First-principles data

At the PET-OMat-S (machine-learned potential) level, monoclinic NaSbS2 (sodium metathioantimonite) (Pm) shows a B_0 of 22 GPa. According to DFT-LDA, Ti2ZnN (P63/mmc) (+2% biaxial strain in the (0001) plane) (remark: without LO-TO splitting) has a highest-frequency Γ mode without LO–TO splitting of 630 cm⁻¹. According to TM, monoclinic Br3ClGe2Y4 (Cm) (remark: doubtful: it includes the strain energy of another functional's geometry) has a ΔH_f of -1.68 eV atom⁻¹. At the revTPSS level, tetragonal AgV (P4/nmm) (at the lattice parameters of TiAg) shows a calculated electronic band gap of 0.00 eV. At the r²SCAN level, BeCdPb2Bi4 (I-4) shows a volume of 35.8 A^3/atom. At the HSE level, rhombohedral CaGaIrZn (R3m) shows a calculated electronic band gap of 0.00 eV. According to GGA-PBEsol, tetragonal GaNb2PbSb2 (P-4m2) has a DOS within ~0.2 eV of E_F of 0.392 states/eV per atom, a polycrystalline shear modulus in the Voigt-Reuss-Hill approximation of 79.03 GPa, an E_VRH of 194.8 GPa, an elastic constant C11 of 196.5 GPa, an elastic constant C12 of 100.5 GPa and an elastic constant C13 of 60.24 GPa. At the r²SCAN level, hexagonal PdSnZr (P6_3mc) (remark: doubtful) shows a phonon-limited basal-plane resistivity at 300 K of 40.30 μΩ-cm, a c-axis electron-phonon resistivity at 300 K of 102.8 μΩ-cm, an electron-phonon coupling parameter of 0.172 and an electronic mean free path at T = 300 K of 24.53 nm. At the DFT-LDA level, tetragonal As2In4NP (P-42m) shows a volume of 23.4 A^3/atom. According to HSE, Tl3TeBr (C2/m) (+1.5% biaxial strain in the (100) plane) has a cell length a of 12.33 Å, a lattice constant b of 4.680 Å, a c-axis lattice parameter of 13.74 Å, a density ρ of 7.058 g/cm^3, a ⟨d_NN⟩ of 3.226 Å and a minimum first-shell distance around Tl of 3.196 Å. At the r²SCAN level, orthorhombic In2STe2 (Imm2) shows a ⟨d_NN⟩ of 2.582 Å, a cell length a of 4.394 Å, a lattice constant b of 12.79 Å and an average distance from the In site to its first coordination shell of 2.421 Å. At the r²SCAN level, rhombohedral Ag3S3SeV (R3m) (remark: without LO-TO splitting) shows a highest-frequency Γ mode without LO–TO splitting of 398 cm⁻¹. At the PET-OMAD-S (machine-learned potential) level, tetragonal AlCuMo (I4mm) shows a lowest optical phonon frequency at Γ (imaginary shown as negative) of 140.7 cm⁻¹. At the MACE-MPA-0 (machine-learned potential) level, rhombohedral CuLuO2 (R-3m) shows a B_0 of 130 GPa. According to DFT-LDA, cubic Cl6Cs2IrNa (Fm-3m) has a CBM effective mass of 0.61 m₀. At the optB88-vdW level, orthorhombic AsBi2Sc4Te (Cmmm) shows a DOS within ~0.2 eV of E_F of 0.397 states/eV per atom. According to r²SCAN, tetragonal ZrSiO4 (zirconium(IV) silicate) (I4_1/amd) has a calculated electronic band gap of 5.23 eV. In the lab, ZrSiO4 (I41/amd) shows a band gap of 6.5 eV (body-centred tetragonal, approximate experimental value). At the HSE level, tau-manganese aluminum shows a DOS within ~0.4 eV of E_F of 0.381 states/eV per atom, a spin polarisation in the vicinity of the Fermi level of -47.47 % and a maximum spin magnetic moment on a single atom of 3.930 μB. As measured, MnAl (τ, P4/mmm) has an ordered moment of 1.94 μB (for Mn). According to HSE, monoclinic Ag2S4SiZn (Pc) (-2% uniaxial deformation along [001]) (remark: without LO-TO splitting) has a highest-frequency Γ mode without LO–TO splitting of 531 cm⁻¹. At the GGA-PBEsol level, trigonal CN3NbTi3 (P3m1) (remark: without LO-TO splitting) shows a highest-frequency Γ mode without LO–TO splitting of 656 cm⁻¹. At the GGA-PBEsol level, monoclinic Hg6SSe2Te3 (Pm) shows a calculated electronic band gap of 0.00 eV. According to HSE, Zn5STe4 (R3m) (+3.38% shear strain between [11-20] and [0001]) (remark: without LO-TO splitting) has a highest-frequency Γ mode without LO–TO splitting of 305 cm⁻¹. According to QSGW, cubic LiPdSiY (F-43m) has a calculated electronic band gap of 0.77 eV. At the vdW-DF-cx level, rhombohedral Br6Li2RbSb (R-3) (remark: without LO-TO splitting) shows a highest-frequency Γ mode without LO–TO splitting of 317 cm⁻¹. According to LAK, trigonal InK2S4Sc (P-3m1) has a calculated electronic band gap of 2.62 eV. According to PET-OMat-S (machine-learned potential), α-lithium boronitride (at 5 GPa) has a volume of 8.8 A^3/atom. Experimentally, Li3BN2 (P42/mnm) at ambient pressure has a volume of 9.45 Å³/atom (diffraction). At the vdW-DF-cx level, triclinic Ni3V2O8 (nickel orthovanadate) (P-1) shows a maximum spin magnetic moment on a single atom of 1.478 μB. Measurements on Ni3V2O8 (Cmce) find an ordered moment of 2.28 μB (single crystal, for Ni, 0.1 K, single-crystal neutron diffraction). At the GGA-PBEsol level, monoclinic Ag4GeSiTe6 (Cm) shows a volume of 29.9 A^3/atom. According to WC, tetragonal HfN3TiW (I4mm) (remark: doubtful: it includes the strain energy of another functional's geometry) has a ΔH_f of -1.24 eV atom⁻¹. According to MACE-MPA-0 (machine-learned potential), orthorhombic Au2CuGeLa4 (Pmm2) has a ΔH_f of -0.65 eV atom⁻¹. At the BEEF-vdW level, ZnCdSe2 (P4/mmm) shows a DOS within ~0.2 eV of E_F of 0.370 states/eV per atom and a mean carrier speed at the Fermi energy of 3.469 10⁵ m/s. At the GGA-PBEsol level, rhombohedral Pb4Se2SnTe3 (R3m) shows a density ρ of 7.999 g/cm^3, a ⟨d_NN⟩ of 3.114 Å, a cell length a of 4.438 Å, a c-axis lattice parameter of 54.34 Å and a mean bond length between the Pb site and its 6 nearest neighbours of 3.140 Å.